Computed values

With HSE, we obtain for ternary skutterudite Ge$_3$Ir$_2$S$_3$ in R$\bar{3}$ a calculated smallest valence-to-conduction band separation at the same k-point of 1.83 eV and a calculated electronic band gap E$_g$ with SOC included of 1.59 eV.

Calculations on CuC3N7H4 in P-1 with HSE yield a calculated smallest valence-to-conduction band separation at the same k-point of 2.62 eV.

Calculations on K3SmCl6 in R3 with HSE (remark: 4f levels left out) yield a calculated smallest valence-to-conduction band separation at the same k-point of 6.80 eV and a calculated electronic band gap E$_g$ with SOC included of 6.72 eV.

With r²SCANh, we obtain for orthorhombic Mg$_2$GeSiN$_4$ in Pmn2$_1$ a calculated smallest valence-to-conduction band separation at the same k-point of 3.91 eV, a calculated electronic band gap E$_g$ with SOC included of 3.91 eV, a mass per unit volume of 3.86 g cm⁻³ and an energy relative to competing phases of 55 meV per atom.

Calculations on tetragonal tricadmium silicate in P4/nmm with HSE yield a calculated smallest valence-to-conduction band separation at the same k-point of 2.52 eV, a calculated electronic band gap E$_g$ with SOC included of 2.52 eV, a mass per unit volume of 6.34 g cm⁻³ and an energy relative to competing phases of 2 meV per atom.

With HSE, we obtain for triclinic Ag$_3$Cu$_3$P$_2$S$_8$ in P1 a calculated smallest valence-to-conduction band separation at the same k-point of 2.52 eV, a calculated electronic band gap E$_g$ with SOC included of 2.39 eV, a mass per unit volume of 4.41 g cm⁻³ and an energy relative to competing phases of 6 meV per atom. Experimentally, Ag1.5Cu1.5PS4 (alloy, Pmn21) has a band gap of 2.37 eV (diffuse reflectance).

With HSE, we obtain for spinel Y$_2$MgS$_4$ a calculated smallest valence-to-conduction band separation at the same k-point of 2.79 eV, a calculated electronic band gap E$_g$ with SOC included of 2.75 eV, a mass per unit volume of 3.18 g cm⁻³ and an energy relative to competing phases of 11 meV per atom. When Y2MgS4 (monoclinic) is measured, the band gap is 2.38 eV. When Y2MgS4 (α, Yb3S4 type, Pnma) is measured, the density is 3.62 g/cm³ (low-temperature modification, direct density measurement).

Calculations on triclinic LiGeTe$_2$ in P$\bar{1}$ with HSE yield a calculated smallest valence-to-conduction band separation at the same k-point of 1.22 eV and a calculated electronic band gap E$_g$ with SOC included of 0.93 eV.

Calculations on monoclinic BiRuTe in P2$_1$/c with r²SCAN+rVV10 yield a calculated smallest valence-to-conduction band separation at the same k-point of 0.72 eV.

Calculations on Ag2CdSnSe3S in Cm with HSE yield a calculated smallest valence-to-conduction band separation at the same k-point of 0.81 eV and a calculated electronic band gap E$_g$ with SOC included of 0.77 eV.

With HSE, we obtain for LiNbO3-type zinc metastannate in R3c a calculated smallest valence-to-conduction band separation at the same k-point of 3.19 eV. In experiments on it, the band gap is 3.4 eV.

With HSE, we obtain for trigonal SrCa$_2$O$_3$ in P$\bar{3}$m1 a calculated smallest valence-to-conduction band separation at the same k-point of 5.31 eV.

With HSE, we obtain for HoInTe2 in R-3m (remark: 4f levels left out) a calculated smallest valence-to-conduction band separation at the same k-point of 1.33 eV.

Calculations on tetragonal Ag$_4$TiS$_4$ in I$\bar{4}$2m with HSE yield a calculated smallest valence-to-conduction band separation at the same k-point of 1.86 eV and a calculated electronic band gap E$_g$ with SOC included of 1.74 eV.

With r²SCAN, we obtain for SrWO4 in P4/nbm (no spin) a calculated smallest valence-to-conduction band separation at the same k-point of 4.29 eV.

With HSE, we obtain for orthorhombic MgTa$_2$N$_4$ in Cmcm a calculated smallest valence-to-conduction band separation at the same k-point of 1.84 eV.